Calculated properties

Q: What does HSE06 hybrid DFT give for SrAuF$_5$ in P$\bar{1}$ (remark: doubtful)?
A: The electron effective mass m* is 2.61 m0.

Q: What does HSE06 hybrid DFT give for FrBe$_2$BO$_3$F$_2$ in R32 (+1% isotropic strain within the (0001) plane)?
A: The computed minimum direct band gap is 7.385 eV.

Task: estimate the DFT (PBEsol) result for ZrTa2Hf3 in P4/mmm.
Answer: C33 127.4 GPa, C44 50.55 GPa, direction-averaged ω$_p$ 5.811 eV, intraband plasma energy for polarisation parallel to the basal plane 6.478 eV, ω$_p$ ∥ c 4.171 eV and ρ$_{0λ}$ averaged over transport directions 5.966 10⁻¹⁶ Ω m²

Task: estimate the HSE12 result for Sc$_4$Rh$_4$Te$_3$S in P$\bar{4}$3m.
Answer: computed E$_{gap}$ 0.83 eV

Q: What does HSE06 hybrid DFT give for Hg$_4$ZnS$_5$ in I$\bar{4}$m2?
A: The computed minimum direct band gap is 0.792 eV.

Task: estimate the HSE06 hybrid DFT result for NbWVO$_9$ in P3m1.
Answer: computed E$_{gap}$ 0.00 eV

Q: What does optB86b-vdW give for RuAu3 in Cmmm?
A: The heat of formation is 0.32 eV per atom.

Task: estimate the DFT-LDA result for Ge$_2$STe in Cm (+1.5% isotropic strain within the (100) plane).
Answer: computed minimum direct band gap 0.336 eV

Q: What does HSE06+D3(BJ) give for VSn$_2$Se$_6$ in R$\bar{3}$ (remark: not the ground state; doubtful; without LO-TO splitting)?
A: The highest phonon wavenumber at q = 0 (without LO–TO splitting) is 243 cm-1.

Task: estimate the DFT (PBEsol) result for Rb$_2$K$_2$Sr$_3$CaP$_4$ in Fmm2.
Answer: lowest zone-center optical phonon frequency (negative if imaginary) 28.77 cm-1

Task: estimate the HSE06+BSE result for MgHfO3 in R3c.
Answer: binding energy of the lowest zero-momentum exciton 1.110 eV, photon energy of the first optically allowed exciton resonance 6.010 eV and refractive index n at 589 nm with electron-hole interaction 1.973

Q: What does TM give for Mg$_2$LaTaO$_6$ in C2/m?
A: The electron effective mass m* is 0.56 m0.

Task: estimate the DFT (PBEsol) result for Au$_3$TaSe$_2$Te$_2$ in Cmm2 (remark: doubtful).
Answer: static relative permittivity 10.4

Q: What does r2SCAN meta-GGA give for TaIr$_5$ in Cmmm (+0.75% isotropic strain within the (001) plane)?
A: The average volume per atom is 14.8 Å3/atom.

Task: estimate the HSE06 hybrid DFT result for PtTe2 in P-3m1 (-2.4% biaxial strain in the (0001) plane, other dimensions held).
Answer: electronic density of states near the Fermi level (within about 0.2 eV) 0.313 states/eV per atom, Fermi velocity averaged over the Fermi surface 5.753 10⁵ m/s, energy relative to the unstrained structure 20.79 meV/atom and half-trace of the in-plane stress tensor (compression negative) -5.774 GPa

Q: What does HSE06 hybrid DFT give for Zr$_2$SiGeTeSe in Pmm2?
A: The average volume per atom is 20.5 Å3/atom.

Q: What does MACE-MPA-0 (machine-learned potential) give for YTaN$_2$O in Ima2?
A: The average volume per atom is 12.7 Å3/atom.

Q: What does r2SCAN meta-GGA give for Au$_4$CuGa in Cmmm?
A: The e-ph coupling constant is 0.759 and the conduction-electron mean free path at 300 K is 6.663 nm.

Task: estimate the PET-OMat-S (machine-learned potential) result for Ge$_3$SSe$_2$ in C2/c.
Answer: heat of formation -0.20 eV per atom

Q: What does DFT (PBEsol) give for zinc(II) selenide in Cm?
A: The average volume per atom is 22.4 Å3/atom.
In experiments on ZnSe (F-43m), the volume is 22.76 Å³/atom (diffraction).

Q: What does HSE06 hybrid DFT give for CaZrHf$_2$O$_7$ in C2 (+2% isotropic strain within the (001) plane) (remark: without LO-TO splitting)?
A: The highest phonon wavenumber at q = 0 (without LO–TO splitting) is 828 cm-1.

Q: What does r2SCAN meta-GGA give for YPd$_2$Ge$_2$ in I4/mmm (uniaxial strain ε = -0.5% along [100])?
A: The cell parameter along the c axis is 10.15 angstrom, the ρ is 8.170 g/cm³, the average nearest-neighbor distance ⟨d$_{NN}$⟩ is 2.613 angstrom, the shortest Y–neighbor distance in the first coordination shell is 3.228 angstrom, the first-shell Y bond distance (max.) is 3.312 angstrom and the ⟨ε$_⊥$⟩ is 0.153 %.

Q: What does PET-OMat-S (machine-learned potential) give for MoRh2Cu in Pmmm?
A: The average volume per atom is 13.9 Å3/atom.

Q: What does r2SCAN meta-GGA give for Rb$_2$KInI$_3$Br in Pm?
A: The heat of formation is -1.58 eV per atom.